Computed values

Experiment gives undoped MgCu2SiS4 (Pmn21) an optical gap of 3.2 eV (at an unstated temperature, by diffuse reflectance). At the HSE06 hybrid DFT level, Sb on the Si site in MgCu2SiS4 [I-42m] (on 1 of 4 sublattice sites) shows a theoretical maximum bandgap in the neighbourhood of the Fermi energy of 1.299 eV and a theoretical occupied-unoccupied gap of 0.000 eV.

At the PBEsol+D3(BJ) level, Pb2CdI6 [P-31m] shows a theoretical minimum direct band gap of 2.418 eV.

At the rev-vdW-DF2 level, a neutral Ga-on-Sn antisite in Ti6GaSn2 [P31m] (27-atom cell) shows an electronic DOS in a window of about ±0.4 eV centered on the Fermi energy of 1.040 states/eV per atom.

According to r2SCAN meta-GGA, Sb on the Ag site (6-fold site) in Ag5Se4 [I4/m] (on 1 of 15 sublattice sites) has a ΔE_sub of -0.64 eV.

According to r²SCAN+D4, a two-dimensional structure of Ga6Te5Se [Cm] (layer count 1) has a cleaving energy of 0.23 J/m².

At the TM level, the neutral Se vacancy in a sheet of AgSeO3 (20-atom simulation cell, with respect to the elemental phases) (remark: doubtful: it includes the strain energy of another functional's geometry) shows a formation enthalpy of 4.39 eV.

At the HSE06 hybrid DFT level, Pb on the Ag site in silver aluminate (AgAlO2) [Pna2_1] (on 1 of 8 sublattice sites) (remark: doubtful: it includes the strain energy of another functional's geometry) shows a ΔE_sub of 0.23 eV.

According to DFT-LDA, a (010)-oriented Ni3AgSn2Bi surface [Cm] (10.4 Å slab) has an electron work function of 4.68 eV.

According to PBEsol+DMFT, a (001)-oriented Fe2Pd5 surface [C2/c] (7.0 Å slab) has a highest long-lived on-site d-electron moment in the paramagnetic (PM) phase of 3.029 μB and a largest equal-time local magnetic moment of any d shell of 3.118 μB.

At the HSE06 hybrid DFT level, ordered Sn1.5Ge1.5N4 [Imm2] shows an effective mass of electrons of 0.17 mₑ.

At the r2SCAN meta-GGA level, a (001)-oriented Ca2GeS4 surface [Fddd] (11.3 Å slab) shows a conduction band minimum below the vacuum level of 3.80 eV.

According to r2SCAN meta-GGA, Co on the Rh site (14-fold site) in Rh3NiAl4 [P4/mmm] (on 1 of 12 sublattice sites) has an electronic DOS in a window of about ±0.4 eV centered on the Fermi energy of 0.362 states/eV per atom.

At the HISS+SOC level, the (100) surface of KGeNO [Pca21] (8.6 Å film) shows a VBM depth below vacuum of 5.93 eV.

At the PET-OMat-S (machine-learned potential) level, a (101)-oriented Ti5Te4 surface [I4/m] (10.3 Å slab) shows a γ_surf of 1.02 J/m².

According to MGGAC, a two-dimensional structure of ordered HfS1.5Se0.5 [P2_1/m] (layer count 1) (remark: doubtful) has a conduction band minimum below the vacuum level of 5.23 eV.

At the MACE-MPA-0+D3(BJ) (machine-learned potential) level, a neutral Hf vacancy (site 4 of 4) in Hf4SnS7Se3 [P3m1] (45-atom cell, from the pure elements) shows a formation enthalpy of 7.19 eV.